Calculations on NiAs-type MgTe (+0.5% biaxial strain parallel to (0001)) with DFT-HSE06 yield a calculated electronic band gap of 1.42 eV. Experimentally, unstrained MgTe (F-43m) has a band gap of 3.5 eV (quoted in the Experimental column of Table 1).
With DFT-r2SCAN, we obtain for Ta2Nb3WC6 (P3m1) an atomic volume of 11.0 Å^3/atom.
Calculations on RbF2 (I4/mmm) (uniaxially strained by +3% along [100], zero transverse strain) with DFT-r2SCAN yield a ⟨dNN⟩ of 2.217 Å, a minimum distance from Rb to its nearest neighbors of 2.717 Å and a maximum distance from Rb to its first-shell neighbors of 2.963 Å.
With DFT-r2SCAN, we obtain for GeSi5 (P2/m) a calculated smallest direct gap of 0.859 eV.
With DFT-HSE06, we obtain for half-Heusler ErPdSb a net magnetization of 1.00 μ_B/atom.
With DFT-r2SCAN, we obtain for LaMgPd2Zn (I-4m2) (same cell size and shape as SrMgPd2Zn) an electronic density of states near the Fermi level (within about 0.2 eV) of 0.503 states/eV per atom, a free-carrier plasma energy averaged over all directions of 4.924 eV, an intraband plasma energy for polarisation parallel to the basal plane of 5.145 eV, an unscreened plasma frequency along c of 4.451 eV, a (ρλ)_avg over directions of 13.62 10⁻¹⁶ Ω m² and a basal-plane ρλ of 12.50 10⁻¹⁶ Ω m².
With DFT-HSE06, we obtain for c-Zr3N4 (+2% biaxial strain parallel to (001)) an atomic volume of 11.2 Å^3/atom. Measurements on unstrained Zr3N4 (I-43d) find a volume of 10.94 Å³/atom (diffraction).
Calculations on HfAgSn (P6_3mc) with DFT-HSE06 (remark: doubtful: it includes the strain energy of another functional's geometry) yield a ΔEf of -0.17 eV per atom.
Calculations on CO2 (P42/mnm) with PBEsol+D3 yield an atomic volume of 14.2 Å^3/atom. As measured, CO2 (Pa-3) has a volume of 14.82 Å³/atom (150 K, diffraction).
Calculations on PCl3 (P6_3) (P = 1.5 GPa) with N12-SX yield a calculated electronic band gap of 4.92 eV.
With DFT-r2SCAN, we obtain for BaAu2SnTe4 (I222) a ΔEf of -0.65 eV per atom.
With MS-PBEl, we obtain for Nb5Pt (C2/m) an electronic density of states near the Fermi level (within about 0.2 eV) of 0.777 states/eV per atom.
Calculations on NbNi2 (Immm) with DFT (LDA) yield an electronic density of states near the Fermi level (within about 0.2 eV) of 0.723 states/eV per atom and a Fermi-surface average of vF of 3.947 10⁵ m/s.
With DFT-r2SCAN, we obtain for Hf3TaC2N2 (P4/mmm) (same cell size and shape as Hf3ZrC2N2) an electronic density of states near the Fermi level (within about 0.2 eV) of 0.289 states/eV per atom.
Calculations on RuW2N3 (Cm) with rev-vdW-DF2 yield an electronic density of states near the Fermi level (within about 0.2 eV) of 0.302 states/eV per atom.
Calculations on Cd4Zn3Te7 (R3m) with PET-OMat-S (machine-learned potential) (remark: without LO-TO splitting) yield an ω_max(Γ) of 179 cm-1.
With DFT (LDA), we obtain for NaSr2O6I (Fm-3m) an atomic volume of 13.0 Å^3/atom.
With DFT-PBEsol, we obtain for Ga3AlPSb3 (Amm2) a bulk modulus of 56 GPa.
Calculations on MgSnHg2S4 (I-42m) with DFT-HSE06 yield a density of 5.200 g/cm3, a ⟨dNN⟩ of 2.528 Å, a lattice parameter a of 6.073 Å, a lattice parameter c of 11.65 Å and an avg. NN distance at the Sn site (4 neighbors) of 2.781 Å.
Calculations on Rb4AuI2Cl (P2/m) with SevenNet-l3i5+D3(BJ) (machine-learned potential) yield a ΔEf of -1.43 eV per atom.
With r2SCAN+SOC, we obtain for ordered Ti4Zn0.5Cd0.5 (Cmmm) a ΔEf of -0.03 eV per atom.
With DFT-PBEsol, we obtain for InGaNAs (Pm) a lattice parameter a of 6.490 Å, a b of 3.677 Å, a lattice parameter c of 6.698 Å, a density of 6.032 g/cm3, a ⟨dNN⟩ of 2.165 Å and an angle between the a and c axes of the conventional cell of 109.6 deg.
Calculations on Cu2CdSnS2Te2 (Fmm2) (P = 2 GPa) with DFT-PBEsol yield a lowest zone-centre optic mode frequency (negative when imaginary) of 38.14 cm-1.
With SG4, we obtain for Sc2ZrN (Immm) a ΔEf of -0.96 eV per atom.